{"compound": "N (elemental nitrogen)", "space_group": "P6_3/mmc", "system": "+3% [11-20] uniaxial strain", "method": "HSE06+D3", "remark": "doubtful: two programs disagree under rev-vdW-DF2", "lattice constant c [Å]": 7.380, "observed": "unstrained N (β, P63/mmc): a = 4.05, c = 6.604 Å (below -210.004 C)"}
{"compound": "K2AlF5", "space_group": "P4/mmm", "method": "r²SCAN", "lattice constant a [Å]": 5.901, "lattice constant c [Å]": 3.690, "density [g/cm³]": 2.587, "mean distance to the nearest neighbour [Å]": 2.048, "observed": "a = 5.97, c = 3.7 Å (K2AlF5-1, Cs2MnF5 type, approximate, rounded value); K2AlF5 (K2AlF5-3, orthorhombic Pbcn): density 2.97 g/cm³ (single crystal, 293 K, X-ray density, single-crystal X-ray diffraction)"}
{"compound": "CdKRbO2", "space_group": "I4mm", "method": "GGA-PBEsol", "volume [Å³/atom]": 22.5}
{"compound": "MgCaSbCl", "space_group": "R-3m", "method": "vdW-DF3-opt1", "mean electron effective mass [m_e]": 0.35}
{"compound": "Sn2HfSiO8", "space_group": "Imm2", "method": "evGW0@r²SCAN", "computed band gap [eV]": 4.30}
{"compound": "rock-salt BaO", "space_group": "Fm-3m", "method": "GGA-PBEsol", "remark": "doubtful; without LO-TO splitting", "highest zone-center phonon frequency [cm-1]": 78, "observed": "highest zone-centre phonon 146 cm⁻¹ (infrared TO mode)"}
{"compound": "BiAg3Se4", "space_group": "P-43m", "method": "HSE06", "bulk modulus [GPa]": 43}
{"compound": "CrTiN", "space_group": "P4/nmm", "method": "HISS", "computed band gap [eV]": 0.00}
{"compound": "RhCuNa2Cl6", "space_group": "R3", "method": "r²SCAN+D3(BJ)", "remark": "doubtful", "hole mass (harmonic mean over directions) [m_e]": 7.340}
{"compound": "Sn3SSe3Te2", "space_group": "P3m1", "method": "rVV10", "formation energy [eV/atom]": -0.23}
{"compound": "Mg3ZnO4", "space_group": "Pmmm", "method": "HSE06", "computed smallest direct gap [eV]": 5.408}
{"compound": "VInSe2", "space_group": "P-6m2", "method": "PBEsol+DMFT", "largest lasting moment of a d shell in the paramagnet [μB]": 0.412, "largest instantaneous moment of a d shell [μB]": 1.911, "mass enhancement of the quasiparticles": 1.352}
{"compound": "Al2AuAgO4", "space_group": "P-6m2", "system": "+1% [0001] uniaxial strain", "method": "r²SCAN", "lowest optical phonon at the zone centre (negative if imaginary) [cm⁻¹]": 58.36, "mean lattice thermal conductivity at 300 K [W/(m K)]": 34.44, "lattice thermal conductivity across the c axis at 300 K [W/(m K)]": 39.46, "lattice thermal conductivity along the c axis at 300 K [W/(m K)]": 24.40, "mean lattice thermal conductivity at 300 K with a single isotope of each element [W/(m K)]": 34.68}
{"compound": "GaYF6", "space_group": "Fm-3m", "system": "+2% (001) biaxial strain", "method": "GGA-PBEsol", "remark": "without LO-TO splitting", "highest zone-center phonon frequency [cm-1]": 607}
{"compound": "AlFeRe2", "space_group": "Pmmm", "method": "GGA-PBEsol", "lattice constant a [Å]": 3.035, "lattice constant b [Å]": 4.186, "lattice constant c [Å]": 4.193, "density [g/cm³]": 14.19, "mean distance to the nearest neighbour [Å]": 2.585, "mean distance from Re to its 14 nearest neighbours [Å]": 2.758}
{"compound": "CuFeB2", "space_group": "Imm2", "method": "r²SCAN", "volume [Å³/atom]": 9.0}